- Pb2Cs2I4ClBr (Amm2): DFT (PBEsol) me* 0.18 m_0
- B4PAsSb2 (R3m), +1% strain applied along the [11-20] axis: HSE06 hybrid DFT calculated band gap Eg 1.01 eV
- SnCu2Ca (R-3m), same cell size and shape as CaPd2Sn: PET-MAD-S 1.6 (machine-learned potential) wavenumber of the lowest-lying optical phonon at the Brillouin zone centre (negative if imaginary) 32.30 cm⁻¹
- pseudowollastonite-type SrSiO3, under biaxial strain of -1.6% in the (100) plane: HSE06 hybrid DFT wavenumber of the lowest-lying optical phonon at the Brillouin zone centre (negative if imaginary) 89.13 cm⁻¹
- Pt3Ge2 (Cmcm): HSE06 hybrid DFT atomic volume 16.0 Å³/atom; vs expt.: Pt3Ge2 (Pnma): volume 15.83 Å³/atom (diffraction)
- MgGeP2O8 (C2/m): SCAN+rVV10 formation enthalpy -2.51 eV per atom
- Cr2Ge2STe3 (R3m): r2SCAN meta-GGA atomic volume 23.1 Å³/atom
- Cd3AgLa2 (P-6m2), at p = 1.5 GPa: r2SCAN meta-GGA density of electronic states g(E) within roughly 0.2 eV on either side of the Fermi level 0.673 states/eV per atom
- Pb4MgTeS3Se (Cm): HSE06 hybrid DFT atomic volume 27.2 Å³/atom
- fcc Pd, uniaxially strained by +3.6% along [110], zero transverse strain: LDA (VWN) density of electronic states g(E) within roughly 0.2 eV on either side of the Fermi level 2.316 states/eV per atom, average Fermi velocity 2.825 10⁵ m/s, intraband plasma frequency ωp (isotropic average) 7.104 eV, ρ0λ averaged over transport directions 4.279 10⁻¹⁶ Ω m²; vs expt.: unstrained Pd (Fm-3m): plasma energy 5.67 eV (from infrared Drude fit, optical)
- GaAl2Zr (I4/mmm): PET-OMAD-S (machine-learned potential) (remark: without LO-TO splitting) highest optical phonon frequency at Γ 300 cm⁻¹
- ZnMgO2 (P-6m2), +1.6% strain applied along the [1-100] axis: DFT (PBEsol) wavenumber of the lowest-lying optical phonon at the Brillouin zone centre (negative if imaginary) 196.1 cm⁻¹, lattice thermal conductivity (κxx + κyy + κzz)/3 at 300 K 25.57 W m-1 K-1, phonon thermal conductivity κph in the plane normal to c at 300 K 21.92 W m-1 K-1, κph ∥ c at 300 K 32.89 W m-1 K-1, lattice thermal conductivity (κxx + κyy + κzz)/3 at 300 K with one isotope per element 26.51 W m-1 K-1